How well do first-principles methods describe SmBiW2O9 (Pnma)?

Volume. Calculations give 13.81 Å³/atom with HSE06+D3, 13.58 Å³/atom with DFT (LDA), 14.62 Å³/atom with DFT-PBE, 14.06 Å³/atom with MS2, 14.18 Å³/atom with vdW-DF3-opt2, 14.01 Å³/atom with DFT-PBEsol, 14.03 Å³/atom with r2SCAN+D3, 14.17 Å³/atom with DFT (r2SCAN), 14.68 Å³/atom with B3LYP, 14.2 Å³/atom with hybrid DFT (HSE06), 15.16 Å³/atom with BLYP, 15.21 Å³/atom with RPBE, 15.05 Å³/atom with revPBE and 14.19 Å³/atom with PBE0. Measurements give 14.09 Å³/atom (293 K, diffraction).